Computed values

- orthorhombic ordered In₀.₇₅Al₀.₂₅Sb (No. 38): HSE06 hybrid DFT calculated band gap 0.69 eV
- trigonal RbNaAg₂Te₂ (No. 164): B1WC calculated band gap 1.38 eV
- tetragonal Ba₄PbO₅ (No. 79): GGA-PBEsol calculated band gap 2.27 eV
- In4N2S2Se (C2/m): HSE06 hybrid DFT calculated band gap 0.94 eV
- Pd5PtAg2 (P2/m): HISS calculated band gap 0.00 eV
- InGa6P7 (R3m), -1% biaxial strain in the (0001) plane: r2SCAN+rVV10 calculated band gap 1.36 eV
- tetragonal Zr₂MoAu (No. 123): mBEEF calculated band gap 0.00 eV
- trigonal CrCdInF₆ (No. 149): HSE06 hybrid DFT calculated band gap 4.28 eV
- Y2CdCu3 (P4mm): HSE06 hybrid DFT calculated band gap 0.00 eV
- B7N2P4As (R3m): HSE06 hybrid DFT calculated band gap 1.42 eV
- InBPSb (P21/m): OFR2 calculated band gap 0.00 eV
- La5Si2O12 (C2/m): GGA-PBEsol calculated band gap 0.00 eV
- orthorhombic PbZn₃SeTe₃ (No. 25): HSE06 hybrid DFT calculated band gap 1.42 eV
- cubic LiYAuIn (No. 216): M06-SX calculated band gap 0.15 eV
- orthorhombic V₂CrCo₆Al₃ (No. 71): r2SCAN meta-GGA calculated band gap 0.00 eV
- tetragonal GaBP₂ (No. 115), under uniaxial strain of +1.6% in the [100] direction, other dimensions fixed: GW (G₀W₀@HSE06) calculated band gap 1.54 eV
- hexagonal YAlGa (No. 187), lattice parameters set to YAlSi values: HSE06 hybrid DFT calculated band gap 0.00 eV
- hexagonal ZrCuAl (No. 194), lattice parameters set to TiCuAl values: HSE06 hybrid DFT calculated band gap 0.00 eV
- orthorhombic TiVW₂N₄ (No. 38): HSE06 hybrid DFT calculated band gap 0.00 eV
- tetragonal GaSb (No. 136): TASK calculated band gap 0.72 eV [experiment: GaSb (F-43m): band gap = 0.8 eV (80 K, optical absorption edge)]
- tetragonal Co₆CuRuAl₄ (No. 107): BEEF-vdW calculated band gap 0.00 eV
- orthorhombic PbSi₇C₂Ge₆ (No. 44), under uniaxial strain of +1.6% in the [001] direction, other dimensions fixed: WC calculated band gap 0.00 eV
- rhombohedral BaGeO (No. 166): HSE06 hybrid DFT calculated band gap 0.00 eV
- trigonal SiP (No. 164), (0001) in-plane biaxial strain of +2%: revM06 calculated band gap 2.07 eV [experiment: unstrained SiP (Cmc21): band gap = 1.71 eV]